DFT results

Within HISS, tetragonal TiRhAl$_{2}$ (I4/mmm, #139) (at 4.5 gigapascals) is found to have a volume of 14 Å³/atom. Within LAK, InGa3AsBi3 (Amm2) (remark: doubtful: it includes the strain energy of another functional's geometry) is found to have an energy of formation of -0.1 eV/atom. Within DFT-r2SCAN, tetragonal BiAlO$_{3}$ (P4mm, #99) (at 5 gigapascals) is found to have a volume of 11 Å³/atom. Within DFT-PBEsol, SrTiSb (I4/mmm) (+0.5% biaxial strain in the (110) plane) is found to have a lowest optical phonon at the zone centre (negative if imaginary) of 80.17 cm⁻¹. trigonal ordered Mg$_{0.125}$Zn$_{0.875}$O (P3m1, #156) (ε$_{biax}$ = +1.5% in the (0001) plane) was studied in DFT-r2SCAN, where its static permittivity equals 9. Within HISS, tetragonal FeS (P4/nmm, #129) is found to have a calculated band gap of 0.0 eV. Measurements on FeS (phase not stated) find a band gap of 0.1 eV. tetragonal LaIr$_{2}$Zn$_{2}$B (P4/mmm, #123) was studied in DFT-HSE06, where its energy of formation equals -0.7 eV/atom. Within DFT-PBEsol, tetragonal TaCuGe$_{2}$ (P4/mmm, #123) is found to have a density of states within about 0.2 eV of the Fermi level of 0.510 states/eV per atom, a mean Fermi velocity of 5.663 10⁵ m/s, a shear modulus (Hill average) of 25.15 GPa, a Young's modulus (Hill average) of 71.51 GPa, an elastic constant C11 of 158.6 GPa and an elastic constant C12 of 157.0 GPa. CoTaO3 (R-3) was studied in r2SCAN+rVV10, where its energy of formation equals -2.2 eV/atom. cubic SiN$_{2}$ (Pa$\bar{3}$, #205) was studied in DFT-r2SCAN, where its volume equals 7 Å³/atom. BaCaSe6 (Amm2) was studied in DFT-HSE06, where its hole mass (harmonic mean over directions) equals 0.492 m_e. CsEuS2 (P63/mmc) was studied in DFT-r2SCAN, where its density of states within about 0.2 eV of the Fermi level equals 0.569 states/eV per atom, its spin polarisation near the Fermi level equals 99.98 % and its largest spin moment on one atom equals 6.334 μB. orthorhombic VRuPtAu (Pmmm, #47) ((100) biaxial strain, ε$_{∥}$ = +3%, ε$_{⊥}$ = 0) was studied in DFT-PBEsol, where its lowest optical phonon at the zone centre (negative if imaginary) equals -79.35 cm⁻¹. rhombohedral MoS$_{2}$ (+2% strain along [1$\bar{1}$00], no Poisson relaxation) was studied in GFN1-xTB (tight binding) (remark: doubtful: it relaxed to a cell whose proportions differ from the given one's by over 8%; without LO-TO splitting), where its top optical phonon equals 397 cm-1. Measurements on unstrained MoS2 (P63/mmc) find a highest zone-centre phonon of 470 cm⁻¹ (300 K, infrared reflectivity). Within BEEF-vdW, orthorhombic Ba$_{4}$Pt$_{2}$ZnCuSb$_{4}$ (Imm2, #44) is found to have a density of states within about 0.4 eV of the Fermi level of 0.256 states/eV per atom. Within PET-OMat-S+D3(BJ) (machine-learned potential), triclinic RbCdSbBr3Cl3 (P1) (uniaxially strained by +0.8% along [100]) is found to have an energy relative to the unstrained cell of 0.136 meV/atom and a uniaxial stress, positive in tension of 0.106 GPa. tetragonal ordered CdS$_{0.25}$Se$_{0.5}$Te$_{0.25}$ (I$\bar{4}$2m, #121) was studied in HISS+SOC, where its volume equals 29 Å³/atom. Within DFT (LDA), Ti3O (R-3c) is found to have an energy of formation of -1.6 eV/atom. ErZnAsO (R-3m) (on the lattice of LaZnAsO) was studied in DFT-PBEsol, where its net moment equals 0.7 μB/atom. AgHg2GaS4 (I-42m) (-1% biaxial strain in the (001) plane) was studied in DFT (LDA), where its lowest optical phonon at the zone centre (negative if imaginary) equals 27.39 cm⁻¹. cubic NbPtNi$_{4}$ (F$\bar{4}$3m, #216) was studied in DFT-PBEsol, where its lowest optical phonon at the zone centre (negative if imaginary) equals 123.6 cm⁻¹. Within DFT (LDA), orthorhombic TaPt$_{2}$Cu (Pmmm, #47) (remark: doubtful: it includes the strain energy of another functional's geometry) is found to have an energy of formation of -0.5 eV/atom. trigonal GaSb$_{2}$BAs$_{4}$ (P3m1, #156) was studied in DFT (LDA), where its density of states within about 0.2 eV of the Fermi level equals 0.366 states/eV per atom. 1T-HfSe$_{2}$ (P$\bar{3}$m1, #164) (+1.6% strain applied along the [1$\bar{1}$00] axis) was studied in HSE06+D3, where its lattice constant a equals 3.779 Å, its lattice constant c equals 6.316 Å, its density equals 7.219 g/cm³, its mean distance to the nearest neighbour equals 2.661 Å, its shortest distance from Se to its first shell of neighbours equals 2.661 Å and its longest distance from Se to its first shell of neighbours equals 2.675 Å. Experimentally, unstrained HfSe2 (CdI2 type, P-3m1) has a = 3.748 Å. Experimentally, unstrained HfSe2 (P-3m1) has a density of 7.46 g/cm³.